When Sn2Co2Sr in I4/mmm is calculated with r2SCAN, the formation energy is -0.10 eV atom⁻¹. When AuIn2Ni3 in P6/mmm is calculated with r2SCAN, the electronic DOS in a window of about ±0.2 eV centered on the Fermi energy is 0.777 states/eV per atom, the Drude ħω_p (rms average over x, y and z) is 5.117 eV, the Drude ħω_p (ab-plane component) is 4.324 eV, the unscreened plasma frequency along c is 6.414 eV, the direction-averaged ρλ is 10.06 10⁻¹⁶ Ω m² and the basal-plane ρλ is 12.32 10⁻¹⁶ Ω m². We ran WC on SrCa4CdSe6 in C2/m (-3.6% biaxial strain in the (010) plane) and found that its calculated VBM–CBM gap is 1.81 eV. We ran PBEsol on Nb2Ti2N3 in C2/m and found that its bulk modulus K is 263 GPa. We ran r2SCAN on Be2V in P63/mmc (on the lattice of Be2Mo) and found that its resistivity ρ at 300 K is 35.4 micro-ohm cm. When Cr2NbSi in Ama2 is calculated with PBEsol, the softest optical mode frequency at q = 0 (negative if unstable) is 182.4 cm-1. When Pd2InCa in P4/mmm is calculated with r2SCAN, the bulk modulus K is 93 GPa. We ran WC on PtPdSr2As2 in Pc (remark: doubtful: it includes the strain energy of another functional's geometry) and found that its formation energy is -0.99 eV atom⁻¹. When In4PSb3 in R3m (-1.5% biaxial strain in the (0001) plane) is calculated with PET-OMAD-S (machine-learned potential), the E_strain is 3.929 meV per atom and the average in-plane normal stress (+ tensile, − compressive) is -1.338 GPa. We ran PBEsol on WFeCa2O6 in Fm-3m (remark: without LO-TO splitting) and found that its maximum zone-center phonon frequency (no LO-TO splitting) is 849 cm-1. When Nb2Mg3O8 in C2/m is calculated with r2SCAN (remark: without LO-TO splitting), the maximum zone-center phonon frequency (no LO-TO splitting) is 853 cm-1. When HgNa2Cs2As2 in R-3m is calculated with PBEsol, the electron band mass is 0.27 m_e. We ran r2SCAN on Cu2InBTeSe3 in P1 and found that its hole effective mass m_h* harmonically averaged over directions is 0.261 m_e, its Γ-point frequency of the computational cell's topmost phonon branch is 522.7 cm-1 and its energy of mixing ΔE_mix (reference states: Cu2InBSe4 and Cu2InBTe4, both in space group I-4) is 14.03 meV per atom. We ran r2SCAN+rVV10 on Pb2VBr6 in C2/m and found that its total magnetic moment per atom is 0.33 μB/atom. We ran r2SCAN on TaLaAsO in P4/nmm and found that its formation energy is -2.10 eV atom⁻¹. We ran r2SCAN+D4 on GaCdAuTe3 in P1 and found that its calculated VBM–CBM gap is 0.00 eV. When Y2ZnIn in P4/mmm (+1.2% uniaxial strain along [001]) is calculated with MACE-MPA-0 (machine-learned potential) (remark: without LO-TO splitting), the maximum zone-center phonon frequency (no LO-TO splitting) is 134 cm-1. We ran HSE06 on Ag2SrTe2 in P-3m1 and found that its electron band mass is 0.14 m_e. When silver gallium telluride (AgGaTe2) in P1 is calculated with PBEsol, the formation energy is -0.14 eV atom⁻¹. When AgGaTe2 (I-42d) is measured, the formation enthalpy is -119.6 kJ/mol (298 K, EMF). When Zn2Pt2AgLa in Cccm is calculated with rev-vdW-DF2 (remark: doubtful: it includes the strain energy of another functional's geometry), the formation energy is -0.60 eV atom⁻¹. We ran PBEsol on Cu3Ni3Sn2 in Fmmm (-3% biaxial strain in the (100) plane) and found that its electronic DOS in a window of about ±0.2 eV centered on the Fermi energy is 0.506 states/eV per atom, its E_strain is 13.84 meV per atom and its average in-plane normal stress (+ tensile, − compressive) is -6.308 GPa. We ran r2SCAN on InZnSc2 in Fm-3m and found that its calculated VBM–CBM gap is 0.00 eV. We ran HSE06 on CuAlCl4 in I-4 and found that its volume per atom is 27.9 A^3/atom. As measured, CuAlCl4 (Pna21) has a volume of 25.06 Å³/atom (293 K, diffraction). We ran r2SCAN on SnZnCl6 in R-3 and found that its softest optical mode frequency at q = 0 (negative if unstable) is 66.07 cm-1, its average ε_∞ is 3.957 and its isotropically averaged refractive index n(λ → ∞) is 1.989.